First-principles data

* TiSnS4 in P2/m: PBE+D3(BJ) lowest zone-centre optic mode frequency (negative when imaginary) -84.79 cm⁻¹
* HgCdSTe in P3m1, #156, -0.5% uniaxial strain along [0001]: Stillinger-Weber (force field) E_strain 0.153 meV/atom, stress along the uniaxial loading direction (positive for tension) -0.329 GPa
* HfAl2BaO6 in P4/mmm, #123: PET-MAD-S 1.6 (machine-learned potential) (remark: without LO-TO splitting) maximum zone-center phonon frequency (no LO-TO splitting) 882 cm⁻¹
* GaIn3Sb4 in Cm, #8: PET-OMAD-S (machine-learned potential) mean atomic volume 33.0 A^3/atom
* HCoSe2 in Cmcm, at 5 GPa: DFT-PBEsol mean atomic volume 15.3 A^3/atom
* GaGe3 in Fm-3m, #225: DFT (LDA) mean atomic volume 17.8 A^3/atom
* Si3N4 in P31c, #159, on the lattice of Ge3N4: DFT-PBE (remark: doubtful) m_h* (harmonic average over directions) 1.490 m_0
* HfTi7Si8 in Cm, -1.6% uniaxial strain along [010]: DFT (r2SCAN) maximum distance from Si to its first-shell neighbors 2.821 angstrom, average Poisson strain 0.475 %
* SnSi3 in R3m, #160: GFN1-xTB (tight binding) mean atomic volume 24.1 A^3/atom
* Al3GaB2As6 in Cm, #8, -1% biaxial strain in the (001) plane: HSEsol theoretical minimum direct energy gap 1.013 eV
* CuPrEuS3 in Pnma, #62: PBE+U ΔH_f -1.90 eV/atom
* Mg3CaH8 in Immm, #71, at 1.5 GPa: PBE+D3(BJ) average electron effective mass 0.63 m_0
* SnPb4S2Te3 in C2/m, #12, +1% biaxial strain in the (001) plane: PET-OMat-S (machine-learned potential) mean atomic volume 32.0 A^3/atom
* L12 ScPt3 in Pm-3m: DFT-PBE mean atomic volume 16.1 A^3/atom; vs measured: volume = 15.50 Å³/atom (diffraction)
* Y2GeMoS8 in I-4m2, -1% biaxial strain in the (001) plane: DFT-PBEsol out-of-plane strain normal to (001) 0.606 %
* Sn4Ge2HfSiO16 in Fmmm, #69, +2.4% shear strain between [001] and [010]: DFT (r2SCAN) mean nearest-neighbour distance 1.929 angstrom, min. Ge–1NN distance 1.886 angstrom, maximum distance from Ge to its first-shell neighbors 2.018 angstrom